Task: estimate the DFT (PBE) result for orthorhombic Ru7Co (space group No. 47).
Answer: magnetic moment per atom 0.14 μB/atom

Q: What does PET-OMat-S (machine-learned potential) give for orthorhombic MnSiN2 (space group No. 33) (+1% (010) biaxial strain)?
A: The average volume per atom is 11.2 Å³/atom.
Experiment gives unstrained MnSiN2 (Pna21) a volume of 10.83 Å³/atom (diffraction).

Q: What does GFN1-xTB (tight binding) give for SnGe (space group Imm2) (+1.2% uniaxial strain along [010])?
A: The energy difference ΔE with respect to the unstrained lattice is 0.659 meV atom⁻¹ and the axial stress under uniaxial loading (tensile positive) is 0.683 GPa.

Task: estimate the PBE+U result for tetragonal HfGeO4 (space group No. 113).
Answer: harmonic mean of the directional hole effective masses 2.044 m_e

Task: estimate the DFT (PBE) result for orthorhombic DyCo2AsP (space group No. 63).
Answer: average volume per atom 15.8 Å³/atom

Q: What does DFT (PBEsol) give for hexagonal BaAg5 (space group No. 191)?
A: The average volume per atom is 21.7 Å³/atom.
Experimentally, it has a volume of 22.42 Å³/atom (diffraction).

Task: estimate the WC result for wurtzite AlSb (space group P63mc) (started as Cmc21).
Answer: formation enthalpy -0.13 eV/atom
As measured, AlSb (zincblende, F-43m) has a formation enthalpy of -50.4 kJ/mol (298.15 K).

Q: What does DFT (PBEsol) give for LiMnAs (space group P4/nmm) (+2% uniaxial strain along [110])?
A: The electronic density of states near the Fermi level (within about 0.2 eV) is 0.416 states/eV per atom, the spin polarisation in the vicinity of the Fermi level is 2.09 %, the largest local magnetic moment (spin contribution) is 1.684 μ_B, the energy difference ΔE with respect to the unstrained lattice is 3.020 meV atom⁻¹ and the axial stress under uniaxial loading (tensile positive) is 3.456 GPa.
Measurements on unstrained LiMnAs (tetragonal, antiferromagnetic, P4/nmm) find an ordered moment of 3.72 μB (for Mn, 1.6 K, neutron powder diffraction).

Task: estimate the DFT-LDA result for wurtzite HgTe (at the lattice parameters of CdTe).
Answer: average nearest-neighbor distance 2.780 Å and average Hg-site bond length (4 nearest neighbors) 2.782 Å

Task: estimate the HSE06@PBE result for polar orthorhombic ZrO2.
Answer: calculated minimum direct energy gap 6.008 eV
When ZrO2 (monoclinic, P21/c) is measured, the smallest direct gap is 5.3 eV (electron energy loss spectroscopy).

Task: estimate the MACE-MPA-0 (machine-learned potential) result for RuFe (space group Cm).
Answer: formation enthalpy 0.14 eV/atom

Q: What does DFT-LDA give for wurtzite MgS (space group P63mc) (-1.6% biaxial strain in the (0001) plane)?
A: The calculated minimum direct energy gap is 3.333 eV.

Q: What does DFT (PBE) give for monoclinic WTiMo2Se8 (space group No. 6)?
A: The electronic density of states near the Fermi level (within about 0.4 eV) is 0.423 states/eV per atom.

Q: What does DFT (PBEsol) give for HfNb3N4 (space group R-3m)?
A: The formation enthalpy is -1.40 eV/atom.

Task: estimate the DFT (PBEsol) result for orthorhombic Sr2ScMnO5F (space group No. 47) (at the lattice parameters of Sr2GaMnO5F) (remark: doubtful).
Answer: electronic density of states near the Fermi level (within about 0.2 eV) 0.090 states/eV per atom and spin polarisation in the vicinity of the Fermi level 97.23 %

Task: estimate the LAK result for HfZr2N3 (space group Cmcm) (-1% biaxial strain in the (001) plane).
Answer: calculated energy gap 0.00 eV